formula & symmetry & system & method & result & measured \\
\hline
Ca$_{2}$Co$_{2}$RuGe$_{5}$ & Ibam & - & DFT (r2SCAN) & E$_{form}$ -0.41 eV atom⁻¹ & - \\
GdCu$_{4}$Au & F-43m & - & DFT (r2SCAN) & magnetic moment 1.22 μ_B/atom & - \\
antifluorite potassium hexachloropalladate(IV) & - & - & QSGW & smallest direct gap from quasiparticle self-consistent GW 4.25 eV & - \\
NdRbTe₄ & #125 & - & DFT (r2SCAN) & density 5.48 g cm⁻³; E$_{compound}$ − E$_{competing}$ phases -12 meV/atom & - \\
InAlSb$_{2}$ & I-42d & - & DFT (r2SCAN) & volume per atom 32.1 Å3/atom & - \\
ReGa2Ge & P42/mnm & - & DFT-PBE & magnetic moment 0.00 μ_B/atom & - \\
Sr$_{2}$MnGaO$_{5}$ & P4/mmm & - & r2SCAN+U & magnetic moment 0.00 μ_B/atom & - \\
calcium ferrite-type NaCrTiO$_{4}$ & - & - & r2SCAN+U & volume per atom 10.2 Å3/atom & - \\
LiCrMoCl$_{7}$ & C2 & - & DFT (r2SCAN) & density 2.99 g cm⁻³; E$_{compound}$ − E$_{competing}$ phases 32 meV/atom; E$_{coh}$ 3.46 eV atom⁻¹ & - \\
ZrVSe$_{2}$ & P2$_{1}$/m & - & DFT (r2SCAN) & volume per atom 19.4 Å3/atom & - \\
Mn₂Ru₄Si₂Y & #139 & - & DFT (r2SCAN) & density 8.13 g cm⁻³; E$_{coh}$ 5.53 eV atom⁻¹; total density of states (TDOS) at E$_{F}$ 0.543 per eV per atom & - \\
Fe2Ir2Al & I4/mmm & - & DFT-PBE & volume per atom 13.4 Å3/atom & - \\
TmIr4B4 & P42/nmc & - & DFT-PBE & volume per atom 12.0 Å3/atom & - \\
RbCoGe2O6 & Cmcm & - & r2SCAN+rVV10 & E$_{form}$ -1.82 eV atom⁻¹ & - \\
EuZn$_{2}$P$_{2}$ & P-3m1 & - & r2SCAN+rVV10 & theoretical band gap 0.00 eV & - \\
cuprite (copper(I) oxide) & - & compare: mixture & RPBE against the same mixture & energy above the competing-phase mixture (RPBE) -32 meV/atom & - \\
VFe$_{3}$ & Fm-3m & - & DFT (r2SCAN) & magnetic moment 1.36 μ_B/atom & - \\
BaMn$_{2}$Sb$_{2}$ & I4/mmm & - & a test of r2SCAN+rVV10's magnetic order (no splitting calculated) & average altermagnetic spin splitting (HSE06) 0.000 eV & - \\
SrIn$_{2}$Te$_{2}$Cl$_{2}$ & P3m1 & - & hybrid DFT (HSE06) & theoretical minimum direct energy gap 1.91 eV & - \\
Cs$_{4}$MnS$_{4}$ & P-1 & - & DFT (r2SCAN) & volume per atom 36.0 Å3/atom & - \\
cesium bismuth bromide (Cs$_{3}$Bi$_{2}$Br$_{9}$) & Cm & - & hybrid DFT (HSE06) & theoretical minimum direct energy gap 3.75 eV & Cs3Bi2Br9 (layered vacancy-ordered triple perovskite, P-3m1): optical gap = 2.58 eV (powder, 300 K, diffuse reflectance) \\
Nb$_{3}$Mn$_{3}$Ge$_{2}$As & P-62m & - & DFT-PBE & volume per atom 14.8 Å3/atom & - \\
Eu$_{2}$(BO$_{3}$)Cl & P-3m1 & - & DFT-PBE & volume per atom 17.2 Å3/atom & - \\
Zr$_{4}$Al$_{3}$ & P6/mmm & - & DFT (r2SCAN) & density 5.36 g cm⁻³; E$_{coh}$ 5.30 eV atom⁻¹; total density of states (TDOS) at E$_{F}$ 0.47 per eV per atom & density = 5.3 g/cm³ \\